DFT results

formula	space group	system	functional	remark	result	experiment
BaYZn2Ge2	P-3m1	(11-20) surface, 8.5 Å film	PBEsol	-	workfunction 3.41 eV	-
AuAl	Pnma	(010) facet, 8.8 Å film	MGGAC	doubtful	average DOS within approximately ±0.2 eV of the Fermi level 0.251 states/eV per atom	-
ScHfN2	P4/mmm	(110) facet, 11.2 Å film	OFR2	doubtful: it includes the strain energy of another functional's geometry	surface energy 1.71 J/m2	-
Co2B	I4/mcm	phosphorus incorporated on the boron sublattice (P(B)), 1 in 8	r2SCAN	-	substitution energy E_sub 0.32 eV	-
Mo3VTe8	Pmm2	-	r²SCAN+rVV10	-	average DOS within approximately ±0.4 eV of the Fermi level 0.325 states/eV per atom; spin polarization P close to the Fermi level -12.60 %; maximum local spin moment 1.338 μ_B	-
Ca3HfPd4	P4/mmm	zirconium incorporated on the hafnium sublattice (Zr(Hf)), 1 in 4	PBEsol	doubtful	average DOS within approximately ±0.4 eV of the Fermi level 0.510 states/eV per atom	-
TaGe2	P6222	-	SevenNet-0 (machine-learned potential)	-	volume 16.4 Å3/atom	volume 15.79 Å³/atom (diffraction)
TaAu5	C2/m	(100) facet, 6.0 Å film	vdW-DF3-opt1	-	theoretical VBM–CBM gap 0.00 eV	-
BaNi3	P63/mmc	strontium incorporated on the barium sublattice (Sr(Ba)), 1 in 8	HSE06	-	average DOS within approximately ±0.4 eV of the Fermi level 0.522 states/eV per atom	-
Cu6Zn5Al	Cmmm	(010) surface, 18.9 Å film	r2SCAN	-	average DOS within approximately ±0.2 eV of the Fermi level 0.258 states/eV per atom	-
KNaLiAu3P2	R3m	-	SevenNet-0+D3(BJ) (machine-learned potential)	-	volume 21.3 Å3/atom	-
ZrIrPt2	P4/mmm	sodium incorporated on the zirconium sublattice (Na(Zr)), 1 in 8	PBEsol	-	average DOS within approximately ±0.4 eV of the Fermi level 0.589 states/eV per atom	-
Sc5Pt4Ga	P4/mmm	-	PBEsol	-	E_form -1.10 eV per atom	-
AgCl	P42/mnm	(100) facet, 7.1 Å film	mTASK	-	electron affinity (EA) 2.77 eV	AgCl (Fm-3m): electron affinity 3 eV
InCrO3	R-3	(10-11) facet, 8.6 Å film	r2SCAN	-	total magnetic moment per atom 0.40 Bohr magnetons per atom	-
Li2ZnSiSe2Te2	C2	-	PBEsol	-	average distance between Se and its 4 nearest neighbours 2.444 Å	-
HfZr2N	Immm	(100) facet, 9.9 Å film	optB88-vdW	doubtful: it includes the strain energy of another functional's geometry	surface energy 2.31 J/m2	-
Cs2RbGaF6	Fm-3m	neutral Rb-on-Cs antisite, 40-atom cell	r²SCAN+D3(BJ)	-	theoretical largest energy gap near the Fermi level 7.205 eV; theoretical ε(lowest unoccupied) − ε(highest occupied) 7.205 eV	-
NdIrSi3	I4mm	-	HISS	-	total magnetic moment per atom 0.60 Bohr magnetons per atom	-
WCoGe	P-62m	-	PBEsol+DMFT	-	largest local d moment surviving at long times in the paramagnet 0.315 μ_B; highest instantaneous on-site magnetic moment of the d electrons 1.433 μ_B; mass enhancement m*/m 1.315	-
Cs2HgSnTe4	I-42m	Au substituting for Hg, 1 in 4	SevenNet-l3i5 (machine-learned potential)	-	substitution energy E_sub 0.27 eV	-
Ti2Pd2Ag	P4/mbm	-	MACE-MPA-0 (machine-learned potential)	-	elastic stiffness constant C44 45.70 GPa; ν_H 0.367; isotropic aggregate V_P 4.539 km/s; polycrystalline transverse sound velocity 2.082 km/s; Debye characteristic temperature from elastic data 273.9 K	-
Ti4Fe5Ga	P4/mmm	-	PET-OMat-S (machine-learned potential)	-	min. optical phonon freq. at Γ (imag. as negative) 74.10 cm^-1	-
In3Se2S2	C2/m	(110) facet, 14.8 Å film	r²SCAN+rVV10	-	surface energy 0.54 J/m2	-
YScN2	Pmm2	silicon incorporated on the nitrogen sublattice (Si(N)) (site 6 of 8), 1 in 16	r2SCAN	-	cell parameter a 4.768 Å; length of lattice vector b 4.785 Å; c-axis lattice parameter 9.586 Å; average distance from the dopant site to its 6 nearest neighbors 2.532 Å; volumetric strain based on volume per atom 4.127 %	-
CuAl2Se4	I-42m	(101) surface, 19.1 Å film	HSE06	-	workfunction 6.18 eV	-
CaThBr6	Pmma	Ce substituting for Th, 25% Ce	mTASK	-	theoretical largest energy gap near the Fermi level 0.488 eV; theoretical ε(lowest unoccupied) − ε(highest occupied) 0.488 eV	-
TaSe2	R-3m	sheet, 4 layers	vdW-DF2	-	workfunction 5.08 eV	TaSe2 (P63/mmc): work function 5.5 eV (film, 4 layers, in-situ ultraviolet photoemission)
YFeF6	Fm-3m	(001) facet, 4.1 Å film	HISS	-	valence band maximum below the vacuum level 9.36 eV	-
Mg3GaAlN4	Cc	neutral Ga-on-Al antisite, 36-atom cell, from the pure elements	PET-OMat-S (machine-learned potential)	-	E_f 1.98 eV	-
Ca3Zn	Pnma	-	PET-MAD-S 1.6 (machine-learned potential)	-	Hill shear modulus 11.17 GPa; aggregate Young's modulus Y (VRH) 28.44 GPa; ν_H 0.273; isotropic aggregate V_P 3.983 km/s; polycrystalline transverse sound velocity 2.224 km/s; Debye characteristic temperature from elastic data 227.3 K	-
Li4Al2Ga2Te5Se3	P1	-	PET-OMat-S (machine-learned potential)	-	Hill shear modulus 15.13 GPa; aggregate Young's modulus Y (VRH) 38.81 GPa; highest Γ-point phonon frequency of the simulation cell 345.0 cm^-1; E_mix (ref. Li2AlGaTe4 and Li2AlGaSe4, both Pc) 5.821 meV per atom; ν_H 0.282; isotropic aggregate V_P 3.501 km/s	-